Simulation summary

* gaseous InBr3⁻, doublet, anion of: indium tribromide: ωB97X-D3(BJ) Hirshfeld charge on the In atom 0.20 e, Hirshfeld charge on each Br atom -0.40 e, Hirshfeld spin population on the In atom 0.64, Hirshfeld spin population on each Br atom 0.12
* Ir(hfac)(CO)2 adsorbed on Ir(111), hfac: hexafluoroacetylacetonate: optB88-vdW//rev-vdW-DF2 (remark: the same calculation in rev-vdW-DF2 missed its lab check) adsorption energy (negative if bound) -2.84 eV, formation energy (against Ir(s), CH4(g), H2O(g), HF(g) and H2(g)) 10.76 eV
* hydroxylated m-ZrO2(-111) at a bridging OH coverage of 4.5 nm⁻², S atom (in C6H5S; bonded to C, and to Zr of the surface; accepting an H bond from O) of reacted PhSH (split into C6H5S (on Zr) and H (on O)), adsorption density 0.75 nm⁻²: r²SCAN ΔSCF on r²SCAN+rVV10 geometries (remark: not checked against measurements; other products may be lower) core-level S 2p3/2 binding-energy shift (relative to S bonded to H and C in gaseous PhSH) -3.33 eV, initial-state part of the S 2p3/2 shift (relative to S bonded to H and C in gaseous PhSH) -1.52 eV, final-state (screening) part of the S 2p3/2 shift (relative to S bonded to H and C in gaseous PhSH) -1.81 eV
* Al2Ca (Fd-3m), Al vacancy: PBEsol + transition-state theory with r²SCAN vibrations (remark: the same calculation in r2SCAN missed its lab check on diffusion in compounds) log10 of the defect's own diffusion coefficient in cm²/s at 300 °C -8.8
* monoclinic HfO2 (P21/c), rhodium-on-hafnium substitution, most stable configuration of each charge state: HSE06 (remark: the supercell may bias an open shell's anisotropy; not checked against measurements) lowest principal value of the elastic dipole (positive if it expands the crystal) (charge 0) -11.3 eV, middle principal value of the elastic dipole (positive if it expands the crystal) (charge 0) -2.3 eV, highest principal value of the elastic dipole (positive if it expands the crystal) (charge 0) 2.7 eV
* amorphous mixed oxide of indium, gallium and zinc in the atomic proportions 10:1:1, In atom (bonded to 5 O; 3.28 Å from the defect) at an O vacancy (charge +2; the missing O was bonded to 3 In and 1 Zn; nearest metals In at 2.5 Å, In at 2.5 Å, In at 2.6 Å, Zn at 2.7 Å and In at 3.3 Å): r2SCAN (remark: not checked against measurements; a learned potential made the glass; without the cell's charged background, about 0.2 eV higher per unit of positive charge; with the core hole its sign may differ) initial-state In 1s binding-energy shift (relative to its element's mean in the defect-free film) -0.13 eV, initial-state In 1s binding-energy shift (relative to the same atom without the defect) -0.25 eV
* LuOs2Si2 (I4/mmm): PBEsol lattice constant a 4.1045 Å, lattice constant c 9.533 Å; vs measured: a = 4.12, c = 9.573 Å
* gas-phase dissociative ionization e⁻ + EtSH → CH2CH2SH + H⁺ + 2 e⁻, parent molecule: ethanethiol: PBE0-D3(BJ)//ωB97X-D3(BJ) (remark: not checked against measurements) thermochemical threshold energy at 0 K 17.74 eV
* α-cristobalite SiO2(101) with 4.9 single silanols per nm², surface O atom (bonded to H and Si, and to Al of the adsorbate; donating an H bond to Cl; level with the adsorbate-free surface's top heavy atom) beside the adsorbed product of the step Al-O-H* + HfCl4 → Al-O-HfCl3* + HCl (earlier: AlMe3 monomer binds at O-H and loses Me as CH4, then H2O replaces the grafted group's Me with OH, releasing CH4 (twice)), coverage 0.61 per nm²: HSE06 ΔSCF on r²SCAN+rVV10 geometries (remark: its lab check passed, but had no case like this; the product may have lower forms) core-level O 1s binding energy (from the vacuum level of the adsorbate-free surface, calibrated to one measured line) 539.68 eV, core-level O 1s binding-energy shift (relative to the substrate's own line) 1.73 eV
* Cu2O(100) model of the Cu native oxide, with 5.6 bridging OH sites per nm², tetrakis(dimethylamido)hafnium adsorbed on a full inhibitor layer of 3-hexyne (bound by hexyne + H* → C6H11*; 2.8 per nm²), in-plane cell area 1.43 nm², pressure of the gas 10 Pa: transition-state theory on r²SCAN+rVV10 (remark: not checked against measurements; with estimated vibrations) log10 of the equilibrium fractional coverage by the intact molecule, ignoring reactions (250 °C) -10.4
* (0001)-oriented wurtzite Al0.75Sc0.25N between short-circuited nitrogen-terminated ZrN(111) electrodes, 8 cation planes thick, ordered alloy with zigzag chains of the rarer cation, rock-salt ZrN strained to fit the film, single domain, planes counted from the interface that the polarization points away from: r²SCAN+rVV10 (remark: not checked against measurements; an electrode reconstructed; an interface reacted) out-of-plane polar cation-anion offset in cation plane 1 0.40 Å, out-of-plane polar cation-anion offset in cation plane 2 0.53 Å, out-of-plane polar cation-anion offset in cation plane 3 0.52 Å, out-of-plane polar cation-anion offset in cation plane 4 0.53 Å, out-of-plane polar cation-anion offset in cation plane 5 0.53 Å, out-of-plane polar cation-anion offset in cation plane 6 0.53 Å
* amorphous In-Ga oxide (In:Ga = 2:1), In atom (neighbours O at 2.12, 2.14, 2.15, 2.16 and 2.25 Å; nearest metal In at 3.21 Å; 4.45 Å from the defect) at an O vacancy (charge +1; the missing O was bonded to 2 In and 1 Ga; nearest metals In at 1.8 Å, In at 2.1 Å, Ga at 2.6 Å, Ga at 3.2 Å and Ga at 3.4 Å): HSE06 on r²SCAN geometries (remark: a learned potential made the glass; this form is never the stable one in HSE06) net s spin on the atom (in its PAW sphere) 0.003 electrons, net p spin on the atom (in its PAW sphere) -0.001 electrons, net d spin on the atom (in its PAW sphere) 0.001 electrons